[DFT-PBE] Ge₃La₂Ni₄Zn₃ (space group P6/mmm, no. 191), +1.2% isotropic strain within the (0001) plane: electronic DOS in a window of about ±0.4 eV centered on the Fermi energy = 0.561 states/eV per atom
[DFT-PBEsol] ScCu2InO4 (space group C2/m): elastic-constant Debye temperature T_D = 378.8 K
[HSE06@PBE] Al₂LaO₆Y (space group Imm2, no. 44), under biaxial strain of +1.5% in the (001) plane, other dimensions fixed: calculated minimum direct band gap = 6.158 eV
[DFT-r2SCAN] AlNi (space group R-3m, no. 166), starting from the CuPt-type structure: electronic DOS in a window of about ±0.2 eV centered on the Fermi energy = 0.376 states/eV per atom, average Fermi velocity = 6.583 10⁵ m/s
[DFT-PBEsol] HfNb (space group Cm): crystallographic density D_x = 11.62 g/cc, mean nearest-neighbour distance = 2.826 Å, unit cell dimension a = 10.69 Å, cell parameter along the b axis = 3.337 Å, c = 6.886 Å, β (conventional cell) = 108.6 deg
[DFT-r2SCAN] Hf₃N₅Zr₂ (space group Immm, no. 71), -2% isotropic strain within the (100) plane: V/N = 11 Å3/atom
[PBEsol+D3(BJ)] GeO₆SnZn₂ (space group R3, no. 146), +1.5% uniaxial deformation along [0001] (remark: doubtful): directionally averaged hole effective mass (harmonic mean) = 2.246 m0
[DFT-PBE] Al₂CoCuRu₂ (space group P4/mmm, no. 123), at the lattice parameters of Ru₂IrCuAl₂: electronic DOS in a window of about ±0.2 eV centered on the Fermi energy = 1.207 states/eV per atom, Drude plasma energy ħω_p averaged over directions = 4.480 eV, ω_p (basal plane) = 5.064 eV, orientation-averaged ρλ product = 8.364 10⁻¹⁶ Ω m², ab-plane ρ × λ = 6.783 10⁻¹⁶ Ω m², ρ × λ parallel to the c axis = 15.67 10⁻¹⁶ Ω m²
[rigid-ion Morse (force field)] cubic BaO₃Ti, -1.2% uniaxial deformation along [110]: V/N = 13 Å3/atom [observed: unstrained BaO3Ti (Pm-3m): volume 12.86 Å³/atom (diffraction)]
[DFT-PBE] AlO₄Ta (space group C2/m, no. 12), under uniaxial strain of +4.5% in the [010] direction, other dimensions fixed: calculated energy band gap = 3.9 eV
[MACE-MPA-0 (machine-learned potential)] O₈Ti₃Zr (space group C222, no. 21), under uniaxial strain of +2% in the [001] direction, other dimensions fixed: strain energy per atom = 4.278 meV per atom, axial stress under uniaxial loading (tensile positive) = 5.325 GPa
[PET-OMAD-S (machine-learned potential)] SrHfO3 (space group R3m): V/N = 14 Å3/atom
[r2SCAN+SOC] 2H-GeSi (remark: doubtful: it includes the strain energy of another functional's geometry): total-energy difference E − E_R-3m = 20.98 meV per atom
[AM05] AlO₄P (space group I-4, no. 82), +1.2% uniaxial deformation along [110] (remark: without LO-TO splitting): ω_max(Γ) = 1058 cm^-1
[PET-OMat-S (machine-learned potential)] CoCu (space group P4/nmm, no. 129) (remark: without LO-TO splitting): ω_max(Γ) = 274 cm^-1
[DFT-PBE] GeMn₃ (space group P6₃/mmc, no. 194), +1.2% isotropic strain within the (10-10) plane: c = 4.229 Å, crystallographic density D_x = 8.073 g/cc, mean nearest-neighbour distance = 2.477 Å, minimum first-shell distance around Ge = 2.543 Å, longest Ge bond length in the first coordination shell = 2.673 Å, lattice strain Δd/d_0 of the (10-10) planes = -1.340 % [observed: unstrained GeMn3 (hexagonal DO19, P63/mmc): a = 5.36, c = 4.32 Å]
[GFN1-xTB (tight binding)] Al₅As₄Sb (space group R3m, no. 160), +0.8% uniaxial deformation along [0001]: strain energy per atom = 0.430 meV per atom, axial stress under uniaxial loading (tensile positive) = 0.756 GPa
[WC] CrN₃NbTi (space group P-3m1, no. 164), 0% unlike-species pairs, P-3m1 ordering: net spin moment = 0.3 μB per atom
[DFT-PBEsol] GaInMgO₄ (space group Imma, no. 74): V/N = 12 Å3/atom
[DFT-PBEsol] PbSiSn₂ (space group R3m, no. 160): V/N = 32 Å3/atom
[LAK] N₂NbTa (space group Imm2, no. 44): calculated energy band gap = 0.0 eV
[rigid-ion Morse (force field)] MgMnTi2O6 (space group R3): V/N = 11 Å3/atom
[SevenNet-l3i5 (machine-learned potential)] CaCoO₂ (space group P4/mmm, no. 123), +1.6% uniaxial deformation along [100]: V/N = 12 Å3/atom
[SevenNet-l3i5 (machine-learned potential)] KLaTi2O6 (space group Pmm2): formation energy per atom = -3.1 eV/atom